With SevenNet-0 (machine-learned potential), we obtain for the (100) surface of Rb4OBr2 (I4/mmm) (5.4 Å film) a surface energy of 0.10 J/m2.

Calculations on the (101) surface of La2Zr2O5Te2 (I4/mmm) (12.2 Å film) with PBEsol yield a calculated band gap of 1.07 eV.

With r2SCAN+D3(BJ), we obtain for substitutional Pb on the Sn site in WSnS<sub>2</sub>Se<sub>2</sub> (P-6m2) (1/4 substitution) a density of states within about 0.4 eV of the Fermi level of 0.325 states/eV per atom.

Calculations on substitutional Sb on the S site (site 1 of 3) in MgZn<sub>5</sub>S<sub>3</sub>Te<sub>3</sub> (P3m1) (1/9 substitution) with r²SCAN yield a lattice constant a of 4.092 Å, a lattice constant c of 20.67 Å, a mean distance from the doped site to its 4 nearest neighbours of 2.610 Å and a change in volume per atom of 1.596 %.

Calculations on Hf2ZrPt3Al3 (Amm2) with rMGGAC (remark: doubtful: the cells may differ in a second way, such as a distortion that only some of them made, so their differences needn't come from the stated change) yield a reflectance at 589 nm of 52.87 %, a refractive index at 589 nm of 3.361, an extinction coefficient at 589 nm of 3.083, a refractive index at 193 nm of 1.853 and an extinction coefficient at 193 nm of 2.054.

Calculations on a Na<sub>2</sub>TlAs(010) slab (P2<sub>1</sub>/m) (9.1 Å thin film) with HSE06 yield a calculated smallest direct gap of 0.815 eV.

With HSE06, we obtain for a HfRh<sub>2</sub>Al<sub>5</sub>(100) slab (I4/mmm) (4.1 Å thin film) a calculated band gap of 0.00 eV.

With HSE06, we obtain for a SrCaNCl(11-20) slab (R3m) (11.2 Å thin film) a calculated band gap of 1.86 eV.

With PBEsol, we obtain for a GaTaO<sub>4</sub>(010) slab (Pbcn) (11.6 Å thin film) an electron affinity of 3.91 eV.

As measured, PtSn4 (orthorhombic PtSn4, Ccce) has a work function of 4.7 eV (film, (010) face, photoemission secondary electron cut-off). With BEEF-vdW, we obtain for a PtSn<sub>4</sub>(001) slab (P4/nbm) (11.2 Å thin film) a work function of 4.47 eV.

With rMS-RPBEl, we obtain for a V<sub>3</sub>Ni<sub>2</sub>(110) slab (I4/mmm) (7.0 Å thin film) a calculated band gap of 0.00 eV.

Calculations on a neutral Zn-on-Hf antisite (site 1 of 2) in Hf4ZnInC2 (P-6m2) (32-atom cell) with r²SCAN yield a density of states within about 0.4 eV of the Fermi level of 0.451 states/eV per atom.

With HSE06, we obtain for a Sc<sub>3</sub>Rh<sub>2</sub>(0001) slab (P-3m1) (5.5 Å thin film) (remark: doubtful) a work function of 2.83 eV.

With r²SCAN, we obtain for a (10-10) film of NiGe (approximately 10 Å thick) a work function of 4.68 eV.

With HSE06, we obtain for the neutral Br vacancy in Tl<sub>2</sub>PdBr<sub>4</sub> (P4/mmm) (28 atoms/cell) a calculated gap between filled and empty levels of 1.554 eV, a net spin moment of the cell of 1 μB and a largest spin moment on one atom of 0.677 μB.

Calculations on a Ba<sub>4</sub>GeBr<sub>4</sub>(110) slab (C2/m) (13.5 Å thin film) with r²SCAN yield an ionization potential of 2.82 eV.

Calculations on Zn substituting for Al in PdAl (P213) (1 in 16) with LDA yield a density of states within about 0.4 eV of the Fermi level of 0.303 states/eV per atom.

Calculations on the neutral S vacancy (site 2 of 8) in BePbZn<sub>6</sub>S<sub>8</sub> (Cm) (32-atom cell, chemical potentials of the pure elements) with r²SCAN yield a formation energy of 3.70 eV.

With PBEsol, we obtain for a Cu<sub>4</sub>ZnAl(010) slab (C2/m) (7.0 Å thin film) (remark: doubtful) a density of states within about 0.2 eV of the Fermi level of 0.368 states/eV per atom.

Calculations on substitutional Al on the Ga site in MnRh<sub>2</sub>Ga (P4/mmm) (1/8 substitution) with PBEsol yield a substitution energy of -0.64 eV.

Calculations on a BaRhCu<sub>2</sub>(11-20) slab (R-3m) (8.5 Å thin film) with rev-vdW-DF2 (remark: doubtful: it includes the strain energy of another functional's geometry) yield a surface energy of 1.16 J/m2.

Calculations on the (100) face of FeIrPt₆ (I4/mmm) (7.7 Å film) with r²SCAN yield a magnetic moment of 0.63 μB/atom.

With HSE12s, we obtain for the (001) surface of Ba2Si (Pnma) (5.0 Å film) an electron affinity of 1.72 eV.

Calculations on substitutional Al on the Si site (6-fold site) in ZrNi<sub>6</sub>Si<sub>4</sub> (P-6m2) (1/12 substitution) with HSE06 yield a substitution energy of 0.34 eV.

Calculations on the (100) surface of TiNi3 (I4/mmm) (5.3 Å film) with MEAM (force field) yield a surface energy of 2.40 J/m2.

Calculations on the neutral Hg vacancy (site 4 of 4) in Hg<sub>2</sub>Zn<sub>2</sub>SeTe<sub>3</sub> (Pm) (32-atom cell, chemical potentials of the pure elements) with PBEsol (remark: doubtful) yield a formation energy of 1.05 eV.

Calculations on NaLiReI<sub>6</sub> (P312) with r²SCAN (remark: not the ground state; doubtful: it includes the strain energy of another functional's geometry) yield an energy of mixing from Li2ReI6 and Na2ReI6 in the P-31m structure of 3.912 meV/atom.

With r²SCAN, we obtain for Si substituting for As (site 2 of 4) in Ga8N3As4Sb (P3m1) (8.33% Si) a lattice constant a of 3.733 Å, a lattice constant c of 24.97 Å, a mean distance from the doped site to its 4 nearest neighbours of 2.310 Å and a change in volume per atom of -0.459 %.

Calculations on a neutral Mg interstitial in MgNiSi (P4/nmm) (48-atom cell) with HSE12s (remark: doubtful: a label or description may not fit the structure that was computed) yield a density of states within about 0.4 eV of the Fermi level of 0.353 states/eV per atom.

Calculations on CrRh<sub>2</sub>Pt<sub>3</sub> (Cm) with LDA yield a magnetic moment of 0.00 μB/atom.

With HSE06, we obtain for substitutional vanadium on the Ti site in Ti<sub>2</sub>In (I4/mmm) (1/18 substitution) (remark: doubtful: the cells may be in different spin or electronic states, so their differences needn't come from the stated change) a density of states within about 0.4 eV of the Fermi level of 0.405 states/eV per atom.

With HSE06+D3(BJ), we obtain for the neutral Ga vacancy (site 2 of 2) in ordered Al<sub>0.5</sub>Ga<sub>0.5</sub>N (P3m1) (32 atoms/cell) a calculated gap between filled and empty levels of 0.523 eV, a net spin moment of the cell of 3 μB and a largest spin moment on one atom of 0.512 μB.